Simulation summary

[GGA-PBEsol] As₂GeS₂Te₂ [I-4m2, #119]: mean density of states in a window of roughly ±0.2 eV centred on E_F = 0.323 states/eV per atom
[GGA-PBE] CdO₄S [Cmcm, #63]: calculated E_gap = 3.17 eV
[r²SCAN] BCr₂ [I4/mcm, #140]: volume per atom = 9.2 Å^3/atom [experimental value: volume 9.67 Å³/atom (diffraction)]
[GGA-PBE] Ge₃SSeTe [Cm, #8], +0.8% [001] uniaxial strain: energy difference ΔE with respect to the unstrained lattice = 0.122 meV atom⁻¹, uniaxial stress (tension positive) = 0.226 GPa